When tetragonal Pd2USi2 [I4/mmm] is calculated with LDA, the density of states within about 0.4 eV of the Fermi level is 1.526 states/eV per atom and the largest spin moment on one atom is 1.756 μB. Experimentally, it has an ordered moment of 1.96 μB (powder, for U, 4.2 K, neutron diffraction).
When triclinic Sn4Au5AgSb4 [P-1] is calculated with PBEsol, the density of states within about 0.4 eV of the Fermi level is 0.402 states/eV per atom.